Computed values

DFT-r2SCAN gives BaLa2O2 (space group No. 139) a magnetic moment of 0.0 Bohr magnetons per atom.
DFT-r2SCAN predicts that Ca2FeNiH6 (space group Fm-3m) has a largest local moment of 0.65 μB and a magnetization of 0.00 T.
DFT-r2SCAN gives Sr6ZrO8 (space group No. 225) a r2SCAN electronic dielectric constant of 3.39.
DFT-r2SCAN gives Na4Zn3V3O12Cl (space group No. 218) a r2SCAN electronic dielectric constant of 2.82.
DFT-HSE06 predicts that Sn17Te7S24Cl20 (space group No. 1) has a calculated smallest valence-to-conduction band separation at the same k-point of 0.38 eV.
In experiments on CrO3 (Ama2), the volume is 14.71 Å³/atom (diffraction). r²SCAN+rVV10 gives CrO3 (space group No. 62) a cell volume per atom of 12 Å³/atom.
DFT-r2SCAN predicts that Hf4Ta3Mo4Os (space group Amm2) has a cell volume per atom of 18 Å³/atom.
DFT-r2SCAN predicts that NpNbO5 (space group C2/m) has an enthalpy of formation of -3.1 eV/atom.
DFT-r2SCAN gives RaPbF6 (space group No. 148) a calculated density of 7.14 g cm⁻³, a formation energy with respect to competing phases of -78 meV/atom and a cohesive energy of the solid of 4.14 eV/atom.
DFT-r2SCAN predicts that the (11-23) surface of GaGeSiP (space group R3m) (remark: may be polar) has a specific surface energy of 1.2 J/m^2.
DFT-r2SCAN predicts that Ni2Be3Si (0001) (space group No. 160) (no spin) has a specific surface energy of 2.0 J/m^2.
DFT-r2SCAN predicts that MgGa2N2 (space group No. 166) has a cell volume per atom of 12 Å³/atom.